DFT results

zinc phosphide (Zn3P2) (Pn-3m, cubic), at 8 GPa
functional: DFT-LDA
density of states within about 0.2 eV of the Fermi level: 0.132 states/eV per atom

WC-type molybdenum mononitride, +2% uniaxial strain along [1-100], other dimensions held
functional: DFT (PBE)
density of states within about 0.2 eV of the Fermi level: 0.577 states/eV per atom
mean Fermi velocity: 5.942 10⁵ m/s
energy relative to the unstrained cell: 7.179 meV/atom
uniaxial stress, positive in tension: 11.36 GPa

SnCd2Se2Te (P-3m1, trigonal)
functional: DFT (PBE)
density of states within about 0.2 eV of the Fermi level: 0.123 states/eV per atom

niobium (Nb)
functional: r2SCAN meta-GGA
density of states within about 0.2 eV of the Fermi level: 1.458 states/eV per atom
mean Fermi velocity: 5.830 10⁵ m/s

Au3Ag3Sn2 (Pmm2, orthorhombic), +1.6% uniaxial strain along [010]
functional: PBEsol+D3(BJ)
remark: doubtful
density of states within about 0.2 eV of the Fermi level: 0.305 states/eV per atom

Hf5VC4 (P-3m1)
functional: WC
remark: doubtful: the k-mesh, or the interpolation on it, may be too coarse
density of states within about 0.2 eV of the Fermi level: 0.334 states/eV per atom

Li2BiSbS6 (R-3, rhombohedral)
functional: DFT (PBEsol)
density of states within about 0.2 eV of the Fermi level: 0.689 states/eV per atom

rock salt chromium nitride (Fm-3m, cubic)
functional: DFT (PBEsol)
remark: not the ground state
density of states within about 0.2 eV of the Fermi level: 1.244 states/eV per atom
mean Fermi velocity: 2.142 10⁵ m/s
spin polarisation near the Fermi level: 70.04 %
largest spin moment on one atom: 2.254 μB
expt.: ordered moment = 2.4 μB (for Cr, in the orthorhombic phase below the Néel point, by neutron diffraction)